Simulation summary

| Compound | Symmetry | System | Theory | Remark | Result | experiment |
|---|---|---|---|---|---|---|
| CsKTi2O12I2 | C2 | +0.8% biaxial strain in the (001) plane | evGW@r2SCAN | - | calculated minimum direct band gap 5.644 eV | - |
| Al7AsSb6 | I-4m2 | - | CAM-B3LYP | doubtful: the k-mesh, or the interpolation on it, may be too coarse | calculated minimum direct band gap 5.962 eV | - |
| SrS₃ | #41 | +1.2% biaxial strain parallel to (001) | HSE | - | calculated minimum direct band gap 2.194 eV; m_h* (harmonic average over directions) 0.748 m₀; E(ε) − E(0) 1.009 meV/atom; average in-plane stress (tensile positive) 0.614 GPa | - |
| hexagonal InGaO₃ | #194 | - | GW (G0W0@r2SCAN) | - | calculated minimum direct band gap 3.596 eV | InGaO3 (β-Ga2O3 type, C2/m): band gap 3.3 eV (approximate) |
| W2SSe2Te | P3m1 | +1.6% biaxial strain in the (0001) plane, other dimensions held | rev-vdW-DF2 | - | calculated minimum direct band gap 0.609 eV | - |
| LaVS₄ | #88 | - | LDA | - | calculated minimum direct band gap 0.642 eV | - |
| SrTe₃ | #113 | - | GAM | - | calculated minimum direct band gap 0.927 eV | - |
| ordered Hf₀.₅Zr₀.₅S₃ | #6 | - | AK13 | - | calculated minimum direct band gap 1.899 eV | - |
| chalcopyrite AgInSe2 | I-42d | +2.4% uniaxial strain along [001] | GW (G0W0@HSE06) | - | calculated minimum direct band gap 0.992 eV; median energy of optical transitions 5.078 eV | unstrained AgInSe2 (chalcopyrite, I-42d): band gap 1.24 eV |
| Cd3GeS3Te | Amm2 | -3% biaxial strain in the (001) plane | HSE | - | calculated minimum direct band gap 2.064 eV; m_h* (harmonic average over directions) 0.560 m₀; E(ε) − E(0) 7.474 meV/atom; average in-plane stress (tensile positive) -1.601 GPa | - |
| C₄H₉PO₄Se | #7 | - | r2SCAN+rVV10 | - | calculated minimum direct band gap 4.081 eV | - |
| Hf2ZrSiO8 | P-42m | - | LDA | - | calculated minimum direct band gap 3.804 eV | - |
| SbH4Br | P4/nmm | - | LDA | - | calculated minimum direct band gap 3.130 eV | - |
| BaSrHgP₂ | #36 | - | LDA | - | calculated minimum direct band gap 0.488 eV | - |
| C7H4Br2O | P21/m | - | LDA | - | calculated minimum direct band gap 2.092 eV | - |
| MgSn₄S₂Te₃ | #139 | - | HSE | - | calculated minimum direct band gap 0.513 eV | - |
| WSSe | #187 | -0.5% biaxial strain parallel to (0001) | r2SCAN+D3(BJ) | - | calculated minimum direct band gap 1.070 eV | WSSe (alloy, P63/mmc): optical gap 1.77 eV (1 layer, micro-photoluminescence peak) |
| ordered Mg₀.₅Cd₀.₅Cl | #166 | - | HSE | doubtful: the gap is so narrow that the bands may be crossed or inverted | calculated minimum direct band gap 1.089 eV | - |
| Sc₂S₃ | #70 | - | LC-ωPBE | - | calculated minimum direct band gap 6.737 eV | band gap 2.78 eV |
| ordered Ga₀.₈Al₀.₂As₀.₂P₀.₈ | #44 | under +6.75% shear between [100] and [010] | rSCAN | - | calculated minimum direct band gap 1.581 eV | - |
| PbHg₃SSe₃ | #156 | biaxially strained by -4.5% in the (0001) plane, cell otherwise fixed | HSE | - | calculated minimum direct band gap 0.800 eV; E(ε) − E(0) 43.01 meV/atom; average in-plane stress (tensile positive) -5.357 GPa | - |
| NiAs-type MgTe | P63/mmc | +4.5% biaxial strain in the (0001) plane, other dimensions held | M06-SX | - | calculated minimum direct band gap 2.126 eV; m_h* (harmonic average over directions) 0.291 m₀; E(ε) − E(0) 37.35 meV/atom; average in-plane stress (tensile positive) 4.682 GPa | unstrained MgTe (F-43m): band gap 3.6 eV |
| Sn₂ZrPbO₆ | #99 | - | SCAN | - | calculated minimum direct band gap 2.672 eV | - |
| Cs2CdSe2 | Ibam | on the lattice of Cs2CdS2 | HSE | - | calculated minimum direct band gap 3.202 eV | - |